Formula	Symmetry	Case	Functional	Remark	Result	experiment
ordered VSe1.5Te0.5	-	2D slab	hybrid DFT (HSE06)	doubtful	ionization energy 5.4 eV	-
Os	P63/mmc	-	DFT (PBEsol)	-	elastic constant C13 234.7 GPa; elastic constant C33 894.1 GPa; elastic constant C44 277.1 GPa; Poisson's ratio (Hill average) 0.231; longitudinal speed of sound in a polycrystal 5.975 km/s; transverse speed of sound in a polycrystal 3.533 km/s	C13 = 217.8 GPa (single crystal, 300 K), C33 = 819.9 GPa (single crystal, 300 K), C44 = 270 GPa (single crystal), Poisson's ratio = 0.25 (hcp), longitudinal speed of sound = 5750 m/s, or 5.75 km/s (polycrystal, 293 K), transverse speed of sound = 3340 m/s (hcp)
Sr2PbO4	Pbam	-	SCAN	-	theoretical band gap 1.7 eV	optical gap = 1.75 eV (roughly, at room temperature, by diffuse reflectance, on a powder)
Ti6BC3	Amm2	-	DFT (r2SCAN)	-	volume 11 Å³ per atom	-
MnMoN2	P-6m2	at 3 GPa	DFT (PBEsol)	-	volume 9 Å³ per atom	-
ordered MgS0.2Te0.8	R3m	-	DFT (PBE)	-	density 3.448 g/cm³; mean distance to the nearest neighbour 2.703 Å; lattice constant a 4.481 Å; lattice constant c 55.15 Å; mean distance from the Mg site to its 4 nearest neighbours 2.753 Å	-
ordered Sn0.875Si0.125	P3m1	+1.5% isotropic strain within the (0001) plane	DFT (LDA)	-	volume 32 Å³ per atom	-
Ni2AgSn	Fm-3m	-	DFT (r2SCAN)	-	formation energy 0.0 eV per atom	-
CdMnSe2	Cm	-1.6% isotropic strain within the (010) plane	DFT (PBEsol)	-	longest distance from Se to its first shell of neighbours 2.623 Å; strain normal to the (010) plane 1.879 %	-
MoO2	-	2D slab	DFT (PBE)	-	mean in-plane Young's modulus of the sheet 202.0 N/m	-
Al3B5N8	Amm2	-	r2SCAN+D3(BJ)	-	volume 11 Å³ per atom	-
NiFe	P4mm	-0.5% biaxial strain in the (001) plane	DFT (PBE)	-	density of states within about 0.2 eV of the Fermi level 0.744 states/eV per atom; spin polarisation near the Fermi level -45.01 %; largest spin moment on one atom 2.642 μB; energy relative to the unstrained cell 0.500 meV/atom; mean in-plane stress, positive in tension -1.195 GPa	unstrained Fe0.5Ni0.5 (alloy, Fm-3m): ordered moment = 2.6 μB (for Fe, neutron diffraction and magnetometry)
NaCl-type SrTe	-	-	DFT (LDA)	-	bulk modulus 39 GPa	bulk modulus = 40 GPa
alpha-WB	-	(001) plane strained biaxially by -3%, remaining dimensions unchanged	DFT (LDA)	-	density of states within about 0.2 eV of the Fermi level 0.279 states/eV per atom; mean in-plane stress, positive in tension -30.21 GPa	-
Ga2AlPAs2	Cm	-	DFT (PBEsol)	-	electron effective mass 0.09 electron masses	-
Fe12Pt3Pd	I4/mmm	-	EAM (force field)	without LO-TO splitting	highest zone-center phonon 265 cm⁻¹	-
ordered In0.6Ga0.4P	I-4m2	-1.2% uniaxial deformation along [100]	PET-MAD-S 1.6 (machine-learned potential)	-	energy relative to the unstrained cell 1.089 meV/atom; uniaxial stress, positive in tension -1.252 GPa	-
MgGeO3	P4mm	-	mBJ	doubtful	hole mass (harmonic mean over directions) 1.293 m_e	-
MgFeO2	R-3m	-	DFT (PBEsol)	without LO-TO splitting	highest zone-center phonon 541 cm⁻¹	-
Ti3V2N5	Immm	-1.5% uniaxial deformation along [100]	PET-MAD-S 1.6 (machine-learned potential)	-	energy relative to the unstrained cell 2.258 meV/atom; uniaxial stress, positive in tension -5.284 GPa	-
Sc3In2AlN6	C2/m	-	DFT (PBE)	-	theoretical smallest direct gap 1.872 eV	-
Ti2CrN3	Immm	strained +3% in shear between [100] and [010]	DFT (PBE)	-	magnetic moment 0.3 μB per atom	-
ordered In0.5Ga1.5O3	Cm	+2.4% strain along [001], no Poisson relaxation	DFT (PBE)	doubtful: the differences between the cells may be largely numerical noise or rounding	hole mass (harmonic mean over directions) 3.836 m_e	-
β-FeB	Pnma	+1.5% uniaxial deformation along [010]	DFT (PBE)	-	longest distance from B to its first shell of neighbours 1.807 Å; mean transverse strain -0.566 %	-
Ta2O5	Cmmm	P = 7.5 GPa	DFT (PBE)	-	volume 14 Å³ per atom	Ta2O5 (Pmmm) at ambient pressure: volume = 12.73 Å³/atom (diffraction)
WGe2	I4/mmm	-	DFT (r2SCAN)	-	volume 15 Å³ per atom	-
Re3Ir	I4/mmm	+2% biaxial strain in the (001) plane	DFT (r2SCAN)	-	strain normal to the (001) plane -1.803 %	-
cubic ZnSe	-	-	B3LYP	-	theoretical band gap 2.6 eV	band gap = 2.7 eV (bulk)
rhombohedral RbGeI3	-	+3% isotropic strain within the (10-10) plane	rSCAN	doubtful: the k-mesh, or the interpolation on it, may be too coarse	electron effective mass 0.36 electron masses	-
ordered Mg0.5Hg0.5O	P3m1	-	DFT (PBEsol)	-	density 7.407 g/cm³; mean distance to the nearest neighbour 2.029 Å; lattice constant a 3.373 Å; lattice constant c 5.844 Å; mean distance from the Hg site to its 4 nearest neighbours 2.247 Å	-
ordered ZnS0.875Te0.125	P3m1	-1.2% uniaxial deformation along [11-20]	Stillinger-Weber (force field)	-	energy relative to the unstrained cell 1.001 meV/atom; uniaxial stress, positive in tension -1.208 GPa	-
Pt3CoGeSi3	Pm	-1.5% isotropic strain within the (001) plane	PET-OMat-S (machine-learned potential)	-	volume 15 Å³ per atom	-